With DFT-PBE, we obtain for P substituting for Ge in Si4Ge3C (P-43m) (1 in 12) a density of states within about 0.4 eV of the Fermi level of 0.131 states/eV per atom.
Calculations on a MoGeSi(100) slab (I4mm) (6.6 Å slab) with DFT-PBE yield a work function of 4.62 eV.
Calculations on Ge5Si (P3m1) with DFT-PBE yield a lattice constant a of 4.043 Å and a lattice constant c of 9.865 Å.
With DFT-PBEsol, we obtain for AlInGa4As6 (Cm) a lattice constant a of 7.019 Å, a lattice constant b of 12.16 Å and a lattice constant c of 7.019 Å.
With DFT-PBEsol, we obtain for the C(N) defect (site 1 of 4) in gallium aluminum nitride Ga3AlN4 (P3m1) (1/16 substitution) a lattice constant a of 3.163 Å, a lattice constant c of 10.36 Å, a mean distance from the doped site to its 4 nearest neighbours of 1.957 Å and a change in volume per atom of 0.788 %.
Calculations on PdSbTe (P213) with DFT-PBE yield a formation energy of -0.37 eV per atom.
With DFT-PBE, we obtain for a CaF2-type nickel disilicide(111) slab (12.6 Å slab) a mean distance to the nearest neighbour of 2.341 Å, a distance between the film's outermost nuclei of 10.80 Å and a shortest distance between two atoms of 2.324 Å.
Calculations on theta-alumina with WC yield a volume of 9.5 Å³ per atom. In the lab, Al2O3 (C2/m) shows a volume of 9.37 Å³/atom (diffraction).